First-principles data

Formula & Space group & System & experiment & Method & Remark & Result \\
\hline
cubic magnesium phosphide & - & As-on-P substitution (AsP) (site 1 of 2), substituted fraction x = 1/16 & undoped Mg3P2 (Ia-3): band gap 1.6 eV (approximate value) & PBE0 & - & calculated largest eigenvalue gap in the neighborhood of the Fermi level 2.881 eV; calculated energy separation between the highest filled and lowest empty states 2.881 eV \\
SbSeI (antimony selenoiodide) & Pnma & - & optical gap 1.63 eV (optical absorption) & HSE06@PBE & - & calculated largest eigenvalue gap in the neighborhood of the Fermi level 1.975 eV; calculated energy separation between the highest filled and lowest empty states 1.975 eV \\
Ga4Te2SeS & P3m1 & neutral Ga self-interstitial (Ga_i), cell size N_atoms = 32 & - & PBEsol+D3 & - & calculated largest eigenvalue gap in the neighborhood of the Fermi level 0.282 eV; calculated energy separation between the highest filled and lowest empty states 0.000 eV \\
SnPb3O4 & I4mm & Sb-on-Sn substitution (SbSn), substituted fraction x = 1/4 & - & r2SCAN+rVV10 & - & calculated largest eigenvalue gap in the neighborhood of the Fermi level 0.907 eV; calculated energy separation between the highest filled and lowest empty states 0.000 eV \\
Zn2SnGeO6 & R3 & - & - & DFT-HSE06 & - & calculated largest eigenvalue gap in the neighborhood of the Fermi level 2.909 eV; calculated energy separation between the highest filled and lowest empty states 2.909 eV \\
ordered Al0.5Ga0.5N & Cm & -1% biaxial strain in the (11-20) plane & - & HSE06@PBE & - & calculated largest eigenvalue gap in the neighborhood of the Fermi level 4.311 eV; calculated energy separation between the highest filled and lowest empty states 4.311 eV \\
LiAlO2 (lithium aluminate) & P3m1 & Pb-on-Al substitution (PbAl), substituted fraction x = 1/9 & - & r2SCAN0 & - & calculated largest eigenvalue gap in the neighborhood of the Fermi level 4.759 eV; calculated energy separation between the highest filled and lowest empty states 0.000 eV; net spin magnetic moment per cell 1 μB; largest local magnetic moment (spin contribution) 0.217 μB \\
MgHfSi2O7 & C2 & - & - & HSEsol & - & calculated largest eigenvalue gap in the neighborhood of the Fermi level 6.458 eV; calculated energy separation between the highest filled and lowest empty states 6.458 eV \\
tetragonal lead titanate & - & Zr-on-Ti substitution (ZrTi), substituted fraction x = 1/6 & - & DFT-PBE & - & calculated largest eigenvalue gap in the neighborhood of the Fermi level 2.106 eV; calculated energy separation between the highest filled and lowest empty states 2.106 eV \\
orthorhombic CaCl2 & Pnnm & Sb substituting for Ca, 12.5% Sb & undoped CaCl2 (Pnnm): band gap 10.5 eV (single crystal, XPS and quantum yield) & HSE06@PBE & - & calculated largest eigenvalue gap in the neighborhood of the Fermi level 2.279 eV; calculated energy separation between the highest filled and lowest empty states 1.847 eV; net spin magnetic moment per cell 1 μB; largest local magnetic moment (spin contribution) 0.347 μB \\
spinel cadmium gallate & - & neutral Ga vacancy (VGa), cell size N_atoms = 28 & undoped CdGa2O4 (Fd-3m): band gap 3.5 eV (powder, diffuse reflectance) & DFT-PBE & - & calculated largest eigenvalue gap in the neighborhood of the Fermi level 1.334 eV; calculated energy separation between the highest filled and lowest empty states 0.000 eV \\
defect chalcopyrite mercury gallium selenide & I-4 & Sb-on-Se substitution (SbSe), substituted fraction x = 1/20 & undoped HgGa2Se4 (I-4): band gap 1.95 eV (300 K, unpolarized, optical absorption) & DFT-PBEsol & doubtful & calculated largest eigenvalue gap in the neighborhood of the Fermi level 0.294 eV \\